DFT results

formula  space group  system  measured  functional  result
In2AsSb  P4/nmm  -  -  AM05  near-Fermi-level density of states (DOS, window half-width ≈ 0.2 eV) 0.372 states/eV per atom
AlAg2SrGe  Imm2  -  -  r2SCAN meta-GGA  near-Fermi-level density of states (DOS, window half-width ≈ 0.2 eV) 0.378 states/eV per atom
Ga2AgW  P4/mmm  -  -  vdW-DF3-opt1  near-Fermi-level density of states (DOS, window half-width ≈ 0.2 eV) 0.414 states/eV per atom
Sc3As2S  P-3m1  +3.6% biaxial strain in the (0001) plane, other dimensions held  -  DFT-LDA  near-Fermi-level density of states (DOS, window half-width ≈ 0.2 eV) 0.353 states/eV per atom; strain-induced change in total energy 33.17 meV atom⁻¹; mean in-plane stress σ∥ (positive = tensile) 7.426 GPa
white tin (Sn)  -  -  -  PBEsol+D3(BJ)  near-Fermi-level density of states (DOS, window half-width ≈ 0.2 eV) 0.442 states/eV per atom; mean Fermi velocity ⟨vF⟩ 13.26 10⁵ m/s; Drude plasma energy ħω_p averaged over directions 9.319 eV; in-plane Drude plasma frequency 9.546 eV; c-axis Drude plasma frequency 8.847 eV; direction-averaged resistivity scaling figure of merit (ρ0λ) 8.265 10⁻¹⁶ Ω m²
Ti3HfCN3  P4/mmm  -  -  optB88-vdW  near-Fermi-level density of states (DOS, window half-width ≈ 0.2 eV) 0.397 states/eV per atom
Ta  Im-3m  -  plasma energy 7.2 eV (295 K, Drude fit)  DFT (PBEsol)  near-Fermi-level density of states (DOS, window half-width ≈ 0.2 eV) 1.326 states/eV per atom; mean Fermi velocity ⟨vF⟩ 6.073 10⁵ m/s; Drude plasma energy ħω_p averaged over directions 9.123 eV; direction-averaged resistivity scaling figure of merit (ρ0λ) 4.118 10⁻¹⁶ Ω m²
Ga2Si  C2/m  on the lattice of Ga2Al  -  LDA (VWN)  near-Fermi-level density of states (DOS, window half-width ≈ 0.2 eV) 0.388 states/eV per atom; mean Fermi velocity ⟨vF⟩ 12.10 10⁵ m/s